Computed values

Task: estimate the r2SCANh result for KLa₂NbO₆ (space group P2₁/c).
Answer: calculated minimum direct energy gap 5.11 eV, density 5.45 g/cm3 and E_hull (compound itself excluded from the hull) 83 meV per atom

Q: What does DFT-PBE give for Cr₂FNa₃O₄ (space group R3m)?
A: The calculated minimum direct energy gap is 1.82 eV.

Task: estimate the DFT-HSE06 result for NaPbY (space group F4̄3m).
Answer: calculated minimum direct energy gap 1.09 eV

Measurements on BiTeBr (P3m1) find a smallest direct gap of 0.59 eV (absorption edge).
Q: What does r2SCAN+rVV10 give for BiTeBr (space group Pnma)?
A: The calculated minimum direct energy gap is 1.46 eV.

Task: estimate the r2SCAN0 result for KTaF6 (space group R-3).
Answer: calculated minimum direct energy gap 9.99 eV, density 4.65 g/cm3 and E_hull (compound itself excluded from the hull) -38 meV per atom

Task: estimate the DFT-HSE06 result for CuLuSe₂ (space group P2/m).
Answer: calculated minimum direct energy gap 1.99 eV

Task: estimate the DFT-HSE06 result for As₂Cs₂F₁₀O (space group P2₁/m).
Answer: calculated minimum direct energy gap 6.86 eV, density 3.66 g/cm3 and E_hull (compound itself excluded from the hull) 5 meV per atom

Q: What does r2SCAN+rVV10 give for Cs2AgF4 (space group Cmce)?
A: The calculated minimum direct energy gap is 1.17 eV.

Q: What does DFT-HSE06 give for Li2TiF6 (space group P42/mnm)?
A: The calculated minimum direct energy gap is 6.79 eV.

Q: What does DFT-HSE06 give for BeLiN (space group I4̄m2)?
A: The calculated minimum direct energy gap is 1.89 eV.

Task: estimate the r2SCAN+rVV10 result for ZrVCrGa (space group F-43m).
Answer: calculated minimum direct energy gap 1.20 eV

Q: What does DFT-HSE06 give for CaF₆NaY (space group Imm2)?
A: The calculated minimum direct energy gap is 9.28 eV.

Task: estimate the HSE06+D3 result for Br₂N₂V (space group Immm).
Answer: calculated minimum direct energy gap 2.68 eV and density 3.69 g/cm3

Q: What does DFT-HSE06 give for BiSe₂Tl (space group P6₃/mmc)?
A: The calculated minimum direct energy gap is 0.70 eV.

Task: estimate the DFT-HSE06 result for orthorhombic NaClO4 (space group Cmcm).
Answer: calculated minimum direct energy gap 8.23 eV

Task: estimate the DFT-HSE06 result for Cs₂ISn (space group I4̄).
Answer: calculated minimum direct energy gap 1.90 eV

In the lab, Ba2BiNbO6 (double perovskite, R-3) shows a smallest direct gap of 3.24 eV (film, UV-vis transmission and reflection).
Task: estimate the DFT-HSE06 result for Ba₂BiNbO₆ (space group R3̄).
Answer: calculated minimum direct energy gap 3.14 eV

Q: What does DFT-HSE06 give for LiCuF4 (space group I4/mcm)?
A: The calculated minimum direct energy gap is 3.74 eV.

Task: estimate the DFT-HSE06 result for Nd2TeS2 (space group P-3m1) (remark: 4f levels left out).
Answer: calculated minimum direct energy gap 2.78 eV and calculated band gap including spin-orbit coupling 2.27 eV

Task: estimate the r2SCAN+U result for CrF₆FeLi (space group P4₂nm).
Answer: calculated minimum direct energy gap 2.43 eV

When Ga1.5Al0.5O3 (alloy, monoclinic beta, C2/m) is measured, the band gap is 5.15 eV (film, XPS energy loss onset).
Q: What does DFT-HSE06 give for ordered Ga₁.₅Al₀.₅O₃ (space group Cm)?
A: The calculated minimum direct energy gap is 4.65 eV.

Task: estimate the HSEsol result for CsGaI₄ (space group Pnma).
Answer: calculated minimum direct energy gap 3.30 eV, calculated band gap including spin-orbit coupling 3.07 eV, density 4.14 g/cm3 and E_hull (compound itself excluded from the hull) 16 meV per atom

Task: estimate the DFT-r2SCAN result for CdZrO3 (space group R3c).
Answer: calculated minimum direct energy gap 3.21 eV

Task: estimate the DFT-PBE result for BaNiO₃ (space group Pnma).
Answer: calculated minimum direct energy gap 1.27 eV